Simulation summary

At the SevenNet-0 (machine-learned potential) level, NiCoRu2 (space group P-6m2) shows a bulk modulus of 234 GPa.
According to r²SCAN, GeSc2SeTe3 (space group Imm2) (under 0.5 GPa) has a lattice constant a of 5.763 Å, a lattice constant b of 5.797 Å, a lattice constant c of 11.61 Å, a density of 5.346 g/cm³, a mean distance to the nearest neighbour of 2.809 Å and a shortest distance from Se to its first shell of neighbours of 2.678 Å.
At the PBEsol0 level, GaInP2 (space group Pmn2_1) shows a theoretical smallest direct gap of 2.407 eV. In the lab, Ga0.5In0.5P (alloy, F-43m) shows a band gap of 1.9 eV (298 K, direct, random alloy (disordered Ga/In)).
At the PBE+U level, Ti7FeRb3O17 (space group Cm) shows a theoretical gap between filled and empty bands at the mesh's k-points, which can be wider than the band gap (0 if under 0.1 eV) of 2.13 eV.
According to GGA-PBE, HgAg2O2 (space group I4/mmm) has a density of 8.967 g/cm³, a mean distance to the nearest neighbour of 2.213 Å, a lattice constant a of 3.356 Å, a lattice constant c of 14.74 Å and a mean distance from the Ag site to its 5 nearest neighbours of 2.487 Å.
At the r²SCAN level, OsCrO6 (space group P4/mbm) (+0.5% equibiaxial strain in (001)) shows a lattice constant a of 5.116 Å, a lattice constant c of 7.333 Å, a density of 5.851 g/cm³, a mean distance to the nearest neighbour of 1.831 Å, a shortest distance from O to its first shell of neighbours of 1.816 Å and a longest distance from O to its first shell of neighbours of 1.870 Å.
According to r²SCAN, Co2P (dicobalt phosphide) (space group Fm-3m) (+2.25% equibiaxial strain in (001)) has a volume of 11.5 Å³ per atom. In the lab, unstrained Co2P (Pnma) shows a volume of 10.92 Å³/atom (diffraction).
According to PET-OMat-S (machine-learned potential), ScYN2 (space group C2/m) has a volume of 13.2 Å³ per atom.